First-principles data

crystal & space group & system & theory & remark & result & expt. \\
\hline
chalcopyrite AGS & - & (110)-plane biaxial strain: -1.6% & PBEsol & doubtful: two programs disagree under PBEsol & energy difference ΔE with respect to the unstrained lattice 4.008 meV atom⁻¹ & - \\
orthorhombic WAlO$_4$ & Cmmm & - & r2SCAN & - & longest Al–neighbour distance in the first coordination sphere 1.895 Å & - \\
orthorhombic Na$_2$FeC$_5$N$_6$H$_4$O$_3$ & Pnnm & - & r2SCAN & without LO-TO splitting & ω$_{max}$(Γ) 3797 cm^-1 & highest zone-centre phonon 3630 cm⁻¹ (FTIR) \\
trigonal TiWN$_2$ & P3m1 & +1.6% [1$\bar{1}$00] uniaxial strain & MACE-MPA-0 (machine-learned potential) & doubtful: it relaxed to a cell whose proportions differ from the given one's by over 8% & energy difference ΔE with respect to the unstrained lattice -1.462 meV atom⁻¹; uniaxial stress (tension positive) -1.261 GPa & - \\